DFT-PBEsol gives the (11-20) facet of SnGe2Se3 (P3m1, trigonal) (8.0 Å thick layer) a nearest-neighbor distance averaged over all atoms of 2.610 Å, a slab thickness between the outermost nuclei of 6.053 Å and a shortest interatomic distance d_min of 2.553 Å.
WC predicts that the (11-20) surface of La2YLuO6 (P3m1) (7.6 Å film) has an ionization potential of 3.96 eV.
DFT-PBEsol gives a neutral P vacancy defect (next to 1 Cu and 3 Zn) in YCuZnP2 (P3m1, trigonal) (simulation box of 30 atoms) an average outward relaxation of the first-neighbor shell around the defect of -0.235 Å and a maximum displacement of a host atom from its unrelaxed position of 0.283 Å.
DFT (LDA) gives the (11-20) facet of AgInSe2 (P3m1, trigonal) (6.4 Å thick layer) a calculated band gap of 0.69 eV. In the lab, bulk AgInSe2 (chalcopyrite, I-42d) shows a band gap of 1.24 eV (direct).
DFT-PBE predicts that a thin (10-10)-oriented layer of ZnO (~14 Å thick) has an ionization potential of 5.79 eV.
DFT-PBEsol gives hcp Re (P6_3/mmc, hexagonal) an a-axis length of 2.750 Å, a unit-cell parameter c of 4.441 Å, a D_calc of 21.26 g/cm3, a nearest-neighbor distance averaged over all atoms of 2.730 Å and a shortest interatomic distance d_min of 2.730 Å. As measured, it has a = 2.76, c = 4.458 Å (293 K) and a density of 21 g/cm³ (hcp, 293 K).
PBE+D3(BJ) gives a Cr-on-Mo substitution (site 3 of 3) in Mo3ReS8 (Pmm2, orthorhombic) (on 1 of 6 sublattice sites) (remark: doubtful) an a-axis length of 3.116 Å, a cell length b of 12.03 Å, a unit-cell parameter c of 5.423 Å, an average of the 6 shortest interatomic distances from the doping site of 2.318 Å and a volumetric strain based on volume per atom of -1.292 %.
DFT-PBEsol gives the (001) surface of rock-salt RbF (Fm-3m) (8.4 Å film) an EA of 0.79 eV.
DFT-PBE gives the (11-20) facet of NiAs-type PtBi (4.3 Å thick layer) an electronic density of states near the Fermi level (within about 0.2 eV) of 0.467 states/eV per atom.
PBE+D3(BJ) gives an isolated sheet of NbWSe4 (Cm, monoclinic) (1-layer-thick film) a vacuum work function of 5.32 eV.
PET-MAD-S 1.6 (machine-learned potential) gives Cd3ZnSe2Te2 (Cmm2, orthorhombic) a bulk modulus of 44 GPa.
DFT (LDA) gives the (100) facet of ordered Ga0.5Al0.5As (Pmn2_1, orthorhombic) (8.1 Å thick layer) a calculated band gap of 1.56 eV.
DFT (LDA) gives an isolated sheet of ordered Mg0.5Cd0.5Cl2 (C2/m, monoclinic) (3-layer) an ionization potential of 8.23 eV.
rev-vdW-DF2 predicts that BiSbSeTe2 (P2/m, monoclinic) has a volume per atom of 32.2 A^3/atom.
DFT (LDA) predicts that Ca3GeO (Imma) has a volume per atom of 20.0 A^3/atom. Experimentally, Ca3GeO (Pm-3m) has a volume of 21.14 Å³/atom (diffraction).
DFT (LDA) predicts that the (100) facet of ordered CdS0.5Se0.5 (P4/nmm, tetragonal) (8.0 Å thick layer) (remark: doubtful: it includes the strain energy of another functional's geometry) has a γ_surf of 0.44 J/m^2.
DFT-PBEsol gives a Se-on-N substitution (site 2 of 8) in ordered Ge2.5Si0.5N4 (Pm, monoclinic) (on 1 of 16 sublattice sites) an a-axis length of 8.095 Å, a cell length b of 3.041 Å, a unit-cell parameter c of 8.204 Å, an average of the 3 shortest interatomic distances from the doping site of 2.478 Å and a volumetric strain based on volume per atom of 3.199 %.
HSE06@PBE gives the (10-11) surface of Li2SnN2 (P-3m1) (7.5 Å film) a calculated band gap of 1.95 eV.
PBE+D3(BJ) gives an isolated sheet of CdCl2 (R-3m, rhombohedral) (5-layer) an ionization potential of 7.92 eV.
DFT-PBE gives a Hg-on-Ga substitution in GaAs (on 1 of 16 sublattice sites) an a-axis length of 5.791 Å, an average of the 4 shortest interatomic distances from the doping site of 2.621 Å and a volumetric strain based on volume per atom of 1.213 %.
revPBE gives the (111) surface of Cs2GeCl6 (Fm-3m) (17.7 Å film) (remark: doubtful: it includes the strain energy of another functional's geometry) a γ_surf of -0.01 J/m^2.
HSE06@PBE predicts that the (11-20) facet of ferroelectric LiTaO3 (10.4 Å thick layer) has a calculated band gap of 5.27 eV. Measurements on bulk LiTaO3 (R3c) find a band gap of 4.8 eV (powder, UV-vis diffuse reflectance).
DFT-PBEsol gives a neutral O vacancy defect (site 2 of 4) in GaNbO4 (Pmc2_1, orthorhombic) (simulation box of 24 atoms) an average outward relaxation of the first-neighbor shell around the defect of -0.101 Å and a maximum displacement of a host atom from its unrelaxed position of 0.291 Å.
DFT-PBE gives the (010) facet of Sc2In2AlN5 (Imm2, orthorhombic) (9.2 Å thick layer) a γ_surf of 0.82 J/m^2.
PW91 gives the (11-20) facet of O3-NaCoO2 (8.8 Å thick layer) (remark: doubtful: it includes the strain energy of another functional's geometry) a γ_surf of 1.58 J/m^2.
DFT-PBE gives KCrAs2S7 (C2, monoclinic) a magnetic moment of 0.27 μB/atom.
DFT-PBEsol gives the (010) facet of ZrTa (Cmmm, orthorhombic) (14.3 Å thick layer) a DOS(EF) of 1.529 states/eV per atom.
DFT-HSE06 predicts that ilmenite-type MgSnO3 has a calculated band gap of 4.43 eV. As measured, MgSnO3 (phase not stated) has an optical gap of 3.38 eV (film, direct allowed, spray-deposited from 1:1 Mg:Sn solution, annealed at 500 C, Tauc plot).
PBE+D3(BJ) predicts that a sheet of As2Te3 (C2/m) (1 layer) has a calculated Eg (direct) of 0.855 eV. When bulk As2Te3 (monoclinic, C2/m) is measured, the band gap is 1.0 eV (0 K).
DFT-PBEsol gives the (111) surface of fluorite-type PtAl2 (Fm-3m) (10.2 Å film) an electronic density of states near the Fermi level (within about 0.2 eV) of 0.419 states/eV per atom.
DFT-PBE gives the (100) facet of In2GaPAs2 (Imm2, orthorhombic) (8.4 Å thick layer) an EA of 3.99 eV.
r²SCAN+rVV10 predicts that PtS2 (P-3m1, trigonal) (remark: doubtful: it relaxed to a cell whose proportions differ from the given one's by over 8%) has an effective mass of electrons of 0.34 mₑ.